Formula; Space group; measured; Functional; Remark; Result
TiCu2Te3; C2/m; -; r2SCAN meta-GGA; -; "spectral width of the hyperbolic region 0.00 eV; chroma C* 1; L* 70.7; CIE a* 0.00; b* 1; solar-weighted absorptance of a planar surface 58 %"
Ru2Si; Pnma; -; r2SCAN meta-GGA; -; "√⟨v_F²⟩ 3.01 10⁵ m/s; ωp,a 2.94 eV; Drude plasma frequency for E ∥ b 4.45 eV; ħω_p,c 3.29 eV"
ZnTiHfN; Cmcm; -; r2SCAN meta-GGA; -; "ωp,min over all directions 2.81 eV; maximum plasma frequency over all directions 4.45 eV; ωp,a 4.45 eV; Drude plasma frequency for E ∥ b 2.84 eV; ħω_p,c 2.81 eV; √⟨v_F²⟩ 3.71 10⁵ m/s"
(20-21)-oriented Mg2K2Si2O7 surface; P-31m; -; r2SCAN meta-GGA; -; specific surface energy 0.85 J m-2
(3 1 0)-oriented SnRh4Sb12 surface; Im-3; -; r2SCAN meta-GGA; perhaps lowered by a distortion; specific surface energy 0.76 J m-2
CuLiCO3; Ibca; -; HSE06 hybrid DFT; -; net magnetic moment μ 0.00 μB per atom
AuSrSi3; I4mm; band gap 0 eV (a metal, no gap); r2SCAN meta-GGA; -; calculated VBM–CBM gap 0.00 eV
Gd4NaS5; I4/m; -; r2SCAN meta-GGA; -; "mass density 6.14 g/cm3; energy relative to the most stable decomposition products 5 meV atom⁻¹; cohesion energy 5.39 eV per atom; electronic DOS g(EF) 0.33 per eV per atom"
Li2Mg2Si5O13; P-1; -; r2SCAN meta-GGA; -; "mass density 2.75 g/cm3; energy relative to the most stable decomposition products 23 meV atom⁻¹; cohesion energy 5.98 eV per atom"
Zr2Sc2N3; C2/m; -; anisotropic Eliashberg theory in r²SCAN; -; anisotropic Eliashberg Tc (r2SCAN, with any spin-orbit correction) 0.1 K
TiTl2O3; Pnma; -; r2SCAN meta-GGA; -; lattice thermal conductivity along the most conductive direction at 300 K (BTE, r2SCAN) 1.49 W/(m K)
SrS2; I4/mcm; -; r2SCAN meta-GGA; -; r2SCAN electronic dielectric constant 5.00